Simulation summary

According to PET-MAD-S 1.6 (machine-learned potential), orthorhombic BaSi2 (Pnma, No. 62) has a volume of 29.4 Å³ per atom. In experiments on it, the volume is 29.03 Å³/atom (diffraction).
According to BLYP, rhombohedral InO3Sc (R32, No. 155) has a computed smallest direct gap of 3.215 eV.
According to DFT (PBE), trigonal Ag2As2Ce (P-3m1, No. 164) ((10-10) biaxial strain, ε∥ = -1.5%, ε⊥ = 0) has a lowest optical phonon at the zone centre (negative if imaginary) of 72.70 cm⁻¹.
At the DFT (PBE) level, cubic Ir4LaSc (F-43m, No. 216) shows a density of states within about 0.2 eV of the Fermi level of 0.597 states/eV per atom.
According to DFT (PBEsol), Sn2BiTaO6 (P4/mmm) has a density of 8.114 g/cm³, a mean distance to the nearest neighbour of 2.215 Å, a lattice constant a of 4.191 Å, a lattice constant c of 8.429 Å and a mean distance from the Sn site to its 12 nearest neighbours of 2.971 Å.
At the DFT (PBE) level, GaAlP2 (R3m) (+2.4% shear strain between [0001] and [1-100]) (remark: doubtful: the cell may not be fully relaxed) shows a hole mass (harmonic mean over directions) of 0.284 m_e, an energy relative to the unstrained cell of 1.631 meV/atom and a shear stress of 1.017 GPa.
According to HSE06@PBE, tetragonal ordered Zr0.5Hf0.5O2 (I-4m2, No. 119) (+3% isotropic strain within the (001) plane) has a computed band gap of 5.67 eV.
At the revPBE level, wurtzite MgTe (P63mc, No. 186) ((0001) biaxial strain, ε∥ = +1%, ε⊥ = 0) shows a computed smallest direct gap of 2.370 eV. Experimentally, unstrained MgTe (β, wurtzite, P63mc) has a band gap of 3.49 eV (direct).
According to DFT (PBEsol), a 2D form of Hf3S8Sn has a mean distance to the nearest neighbour of 2.543 Å, a height between the outermost atoms of 2.927 Å, a lattice constant a of 7.240 Å and a mean distance from the Hf site to its 6 nearest neighbours of 2.541 Å.
According to DFT (r2SCAN), SiGe (P21/m) (+2% biaxial strain in the (001) plane) has a mean electron mass of 0.16 electron masses.
At the GW (G0W0@PBE) level, trigonal LaO3Sc (P3m1, No. 156) shows a computed smallest direct gap of 5.424 eV. Experimentally, LaO3Sc (Pnma) has a band gap of 6.0 eV (onset of optical conductivity).
According to hybrid DFT (HSE06), rhombohedral PbSeSnTe (R3m, No. 160) has a computed smallest direct gap of 0.394 eV.